First-principles data

Crystal & Symmetry & Case & Functional & Remark & Result & measured \\
\hline
Li3 S3 Ta1 Te1 & R3m & - & SevenNet-0 (machine-learned potential) & - & lowest optical phonon frequency at Γ (imaginary shown as negative) 66.09 cm-1 & - \\
Ta3Mo & Immm & - & HSE06 hybrid DFT & - & lowest optical phonon frequency at Γ (imaginary shown as negative) 133.7 cm-1 & - \\
cubic dicalcium silicide & - & - & vdW-DF3-opt1 & - & lowest optical phonon frequency at Γ (imaginary shown as negative) 192.9 cm-1 & - \\
tetragonal lead titanium oxide & P4mm & +0.75% shear strain between [001] and [100] & r2SCAN meta-GGA & - & lowest optical phonon frequency at Γ (imaginary shown as negative) 98.90 cm-1; average ε$_{∞}$ 5.936; mean long-wavelength refractive index 2.436 & unstrained PbTiO3 (P4mm): electronic permittivity 6.25, refractive index 2.668 (ceramic, at 633 nm, 300 K, ellipsometry) \\
Cu1 Sn1 Ti2 & P4/mmm & - & r2SCAN meta-GGA & - & lowest optical phonon frequency at Γ (imaginary shown as negative) 127.4 cm-1; ρ$_{ph}$(300 K) in the ab plane 19.89 micro-ohm cm; c-axis electron-phonon resistivity at 300 K 40.53 micro-ohm cm; electron-phonon mass enhancement parameter λ 0.369; electronic mean free path at T = 300 K 4.423 nm & - \\
Ta1 Zr1 & P4/nmm & - & PET-OMAD-S (machine-learned potential) & - & lowest optical phonon frequency at Γ (imaginary shown as negative) 97.40 cm-1 & - \\
Cd1 Hg1 Mn2 S3 Se1 & Pm & on the lattice of Zn2CdHgS3Se & DFT (PBEsol) & - & lowest optical phonon frequency at Γ (imaginary shown as negative) 17.89 cm-1 & - \\
Sc3Te2Se & P-3m1 & - & MACE-MPA-0 (machine-learned potential) & - & lowest optical phonon frequency at Γ (imaginary shown as negative) 80.75 cm-1 & - \\
hcp cadmium metal & - & at 3 GPa & HSE06 hybrid DFT & - & lowest optical phonon frequency at Γ (imaginary shown as negative) 42.88 cm-1 & - \\
Al1 Ga5 In1 P7 & R3m & - & DFT (PBEsol) & - & lowest optical phonon frequency at Γ (imaginary shown as negative) 38.95 cm-1 & - \\
La3 O6 Y1 & P3m1 & - & HSE06 hybrid DFT & - & lowest optical phonon frequency at Γ (imaginary shown as negative) 63.46 cm-1 & - \\
As1 Ir1 La1 & I4$_{1}$md & +1% biaxial strain in the (100) plane & r2SCAN meta-GGA & - & lowest optical phonon frequency at Γ (imaginary shown as negative) 58.89 cm-1 & - \\
Ag2 C4 K1 N4 Na1 & P2/m & at 6 GPa & r2SCAN meta-GGA & - & lowest optical phonon frequency at Γ (imaginary shown as negative) 26.01 cm-1 & - \\
infinite-layer CaCuO$_{2}$ & - & +1.5% uniaxial strain along [110], other dimensions held & DFT (PBEsol) & - & lowest optical phonon frequency at Γ (imaginary shown as negative) 114.0 cm-1 & - \\
AgAu5Ga2 & I4/mmm & - & r2SCAN meta-GGA & - & lowest optical phonon frequency at Γ (imaginary shown as negative) -48.15 cm-1 & - \\
MgZn2O3 & Cmc21 & - & r2SCAN meta-GGA & - & lowest optical phonon frequency at Γ (imaginary shown as negative) 79.86 cm-1; lattice thermal conductivity (κ$_{xx}$ + κ$_{yy}$ + κ$_{zz}$)/3 at 300 K 27.46 W/mK; average lattice thermal conductivity of the isotopically pure crystal at 300 K 29.41 W/mK & - \\
nickel disilicide (NiSi$_{2}$) & Fm-3m & +2.4% biaxial strain in the (111) plane & DFT-LDA & - & lowest optical phonon frequency at Γ (imaginary shown as negative) 280.9 cm-1 & - \\
Ag2 Ti1 & P4/nmm & - & HSE06 hybrid DFT & - & lowest optical phonon frequency at Γ (imaginary shown as negative) 57.49 cm-1 & - \\
Ni1 Si1 Ta1 & F-43m & at 5 GPa & HSE06 hybrid DFT & - & lowest optical phonon frequency at Γ (imaginary shown as negative) 249.2 cm-1 & - \\
Nb5 Zn1 & P-62m & on the lattice of Zr5Zn & PET-OMAD-S (machine-learned potential) & - & lowest optical phonon frequency at Γ (imaginary shown as negative) -56.15 cm-1 & - \\
PSF3 & Pmn21 & - & HSE06+D3 & - & lowest optical phonon frequency at Γ (imaginary shown as negative) 31.44 cm-1 & - \\
Mo1 Zn4 Zr1 & F-43m & - & PET-OMat-S (machine-learned potential) & - & lowest optical phonon frequency at Γ (imaginary shown as negative) 79.90 cm-1 & - \\
In2PbGeTe2 & Cm & +3% biaxial strain in the (001) plane, other dimensions held & rVV10 & - & lowest optical phonon frequency at Γ (imaginary shown as negative) 24.20 cm-1 & - \\
Ga1 In4 P5 & I-4 & -1.5% uniaxial strain along [100] & MACE-MPA-0 (machine-learned potential) & - & lowest optical phonon frequency at Γ (imaginary shown as negative) 74.71 cm-1 & - \\
In2 Ti3 & R-3m & - & PET-OMat-S (machine-learned potential) & - & lowest optical phonon frequency at Γ (imaginary shown as negative) 112.3 cm-1 & - \\
Ga3PAsSb & Cm & - & DFT (PBEsol) & - & lowest optical phonon frequency at Γ (imaginary shown as negative) 60.50 cm-1; lattice thermal conductivity (κ$_{xx}$ + κ$_{yy}$ + κ$_{zz}$)/3 at 300 K 20.68 W/mK; average lattice thermal conductivity of the isotopically pure crystal at 300 K 21.15 W/mK & - \\
Al3 As4 Ga1 & P3m1 & - & PET-OMAD-S (machine-learned potential) & - & lowest optical phonon frequency at Γ (imaginary shown as negative) 49.37 cm-1 & - \\
H5 K1 Rb4 & R-3m & - & r2SCAN+D3(BJ)-ATM & - & lowest optical phonon frequency at Γ (imaginary shown as negative) 35.32 cm-1; average ε$_{∞}$ 2.652; mean long-wavelength refractive index 1.628; birefringence Δn (n$_{e}$ − n$_{o}$) 0.001 & - \\
S1 Se5 Zr3 & P3m1 & +2% biaxial strain in the (0001) plane & r2SCAN+D3(BJ) & - & lowest optical phonon frequency at Γ (imaginary shown as negative) 20.74 cm-1 & - \\
Mn2CoAl & F-43m & +3% biaxial strain in the (110) plane, other dimensions held & DFT (PBEsol) & doubtful & lowest optical phonon frequency at Γ (imaginary shown as negative) 226.1 cm-1 & - \\
A-type yttrium(III) oxide & P-3m1 & - & r2SCAN meta-GGA & - & lowest optical phonon frequency at Γ (imaginary shown as negative) 140.8 cm-1 & - \\
BeCd3SeTe3 & R3m & - & SevenNet-0 (machine-learned potential) & - & lowest optical phonon frequency at Γ (imaginary shown as negative) 22.46 cm-1 & - \\